r²SCAN gives TaTiWC$_{3}$ (space group I4mm, tetragonal) (remark: doubtful: it includes the strain energy of another functional's geometry) a formation energy per atom of -0.59 eV atom⁻¹.
MACE-MPA-0 (machine-learned potential) predicts that Heusler ZrCu$_{2}$Al has a formation energy per atom of -0.37 eV atom⁻¹.
PBE predicts that an ultrathin sheet of TaWSe$_{4}$ has a formation energy per atom of -0.67 eV atom⁻¹.
PBEsol predicts that PdCoNi$_{6}$ (space group R-3m, rhombohedral) has a formation energy per atom of 0.13 eV atom⁻¹.
r²SCAN predicts that PbSrCuO3 (space group Imm2) (remark: doubtful: it includes the strain energy of another functional's geometry) has a formation energy per atom of -1.67 eV atom⁻¹.
PBE+D3(BJ) predicts that BiSb$_{5}$Se$_{6}$ (space group P3m1, trigonal) has a formation energy per atom of -0.25 eV atom⁻¹.
r²SCAN gives YRh$_{2}$Ge$_{2}$ (space group I4/mmm, tetragonal) (remark: doubtful: it includes the strain energy of another functional's geometry) a formation energy per atom of -0.97 eV atom⁻¹.
r²SCAN predicts that Ta3VSe10 (space group Amm2) has a formation energy per atom of -0.45 eV atom⁻¹.
PBEsol gives Ge$_{3}$Sn$_{2}$SiN$_{8}$ (space group Pm, monoclinic) (remark: doubtful) a formation energy per atom of -0.20 eV atom⁻¹.
PBEsol+D3 predicts that Bi$_{3}$SbTe$_{6}$ (space group C2/m, monoclinic) (remark: doubtful: it includes the strain energy of another functional's geometry) has a formation energy per atom of -0.21 eV atom⁻¹.
LDA gives ZrHf3Si8 (space group C222) (remark: doubtful: it includes the strain energy of another functional's geometry) a formation energy per atom of -0.62 eV atom⁻¹.
PBE+D3 gives HgInAlTe$_{4}$ (space group I-4, tetragonal) (remark: doubtful: it includes the strain energy of another functional's geometry) a formation energy per atom of -0.37 eV atom⁻¹.
TPSS gives Co$_{4}$SiGe$_{3}$ (space group R3, rhombohedral) (remark: doubtful: it includes the strain energy of another functional's geometry) a formation energy per atom of -0.35 eV atom⁻¹.
LDA gives Cu$_{3}$Zn$_{2}$O$_{5}$ (space group R-3m, rhombohedral) (remark: doubtful: it includes the strain energy of another functional's geometry) a formation energy per atom of -1.05 eV atom⁻¹.
PBE+D3(BJ) predicts that AlB$_{3}$N$_{4}$ (space group P-6m2, hexagonal) (remark: doubtful) has a formation energy per atom of -0.54 eV atom⁻¹.
PBE predicts that Tm$_{3}$Fe$_{3}$Bi$_{4}$ (space group Fdd2, orthorhombic) has a formation energy per atom of -0.15 eV atom⁻¹.
PET-OMat-S (machine-learned potential) gives SnSiC2 (space group R3m) a formation energy per atom of 0.40 eV atom⁻¹.
Experiment gives Si3N4 (Fd-3m) a formation enthalpy of -776 kJ/mol (powder, oxide melt drop solution calorimetry). SevenNet-0 (machine-learned potential) gives spinel Si$_{3}$N$_{4}$ a formation energy per atom of -0.98 eV atom⁻¹.
PBEsol predicts that Si$_{2}$GeO$_{6}$ (space group C2, monoclinic) has a formation energy per atom of -2.48 eV atom⁻¹.
r2SCAN+rVV10 predicts that cubic SnTiO3 (space group Pm-3m) has a formation energy per atom of -2.42 eV atom⁻¹.
PET-MAD-S 1.6 (machine-learned potential) gives LuAgZnP$_{2}$ (space group P3m1, trigonal) a formation energy per atom of -0.76 eV atom⁻¹.
WC gives La$_{2}$FeAlO$_{6}$ (space group P4/mmm, tetragonal) (remark: doubtful: it includes the strain energy of another functional's geometry) a formation energy per atom of -2.92 eV atom⁻¹.
PET-OMat-S (machine-learned potential) predicts that FeRu (space group Fd-3m, cubic) (remark: not the ground state) has a formation energy per atom of 0.17 eV atom⁻¹.
PET-OMat-S (machine-learned potential) predicts that CdMg$_{6}$Se$_{3}$Te$_{4}$ (space group R3m, rhombohedral) has a formation energy per atom of -0.95 eV atom⁻¹.
PBEsol predicts that CaPbZr$_{2}$O$_{6}$ (space group Pmm2, orthorhombic) has a formation energy per atom of -2.93 eV atom⁻¹.
PBE predicts that ScAlN$_{2}$ (space group Pna2$_{1}$, orthorhombic) has a formation energy per atom of -1.50 eV atom⁻¹.
LDA predicts that ReSnS$_{2}$Te$_{2}$ (space group P-6m2, hexagonal) (remark: doubtful: it includes the strain energy of another functional's geometry) has a formation energy per atom of -0.06 eV atom⁻¹.
PBE+U predicts that BaCo$_{3}$Mn$_{4}$O$_{12}$ (space group Im-3, cubic) has a formation energy per atom of -1.79 eV atom⁻¹.
BLYP gives NaLaZr2O6 (space group I-42m) a formation energy per atom of -3.39 eV atom⁻¹.
LDA gives CuBiAsCl (space group P3m1, trigonal) a formation energy per atom of -0.25 eV atom⁻¹.
PET-OMat-S (machine-learned potential) gives MgRhGe3 (space group I4mm) a formation energy per atom of -0.20 eV atom⁻¹.
PBE gives Cd$_{2}$Hg$_{2}$S$_{3}$Se (space group R3m, rhombohedral) a formation energy per atom of -0.40 eV atom⁻¹.